First-principles data

When indium chloride (InCl3) (R-3c) is calculated with PBE+D3(BJ) (remark: doubtful), the hole eff. mass (directional harmonic avg.) is 1.098 m_0.

We ran DFT-PBE on zinc-blende CdS (F-43m) (at p = 4 GPa) and found that its atomic volume is 24.5 A^3/atom. Experiment gives CdS (F-43m) at ambient pressure a volume of 24.81 Å³/atom (diffraction).

We ran DFT-PBEsol on La3Sn (Pm-3m) and found that its N(E) within ~0.2 eV of E_F is 1.341 states/eV per atom and its Fermi velocity averaged over the Fermi surface is 3.292 10⁵ m/s.

When L12 MgAg3 (Pm-3m) is calculated with DFT-PBEsol, the atomic volume is 17.0 A^3/atom. In experiments on it, the volume is 17.34 Å³/atom (diffraction).

When rhombohedral In2O3 (+1% (0001) biaxial strain) is calculated with PET-OMAD-S (machine-learned potential), the wavenumber of the lowest-lying optical phonon at the Brillouin zone centre (negative if imaginary) is 123.6 cm⁻¹.

When CsRbClI (R3m) (in the unit cell of CsKClI) is calculated with DFT-PBE, the static dielectric constant κ is 5.4.

We ran DFT (r2SCAN) on Hf2Ti3B2C3 (Cm) and found that its N(E) within ~0.2 eV of E_F is 0.290 states/eV per atom.

We ran DFT (LDA) on SnSeTe (P3m1) and found that its atomic volume is 26.2 A^3/atom.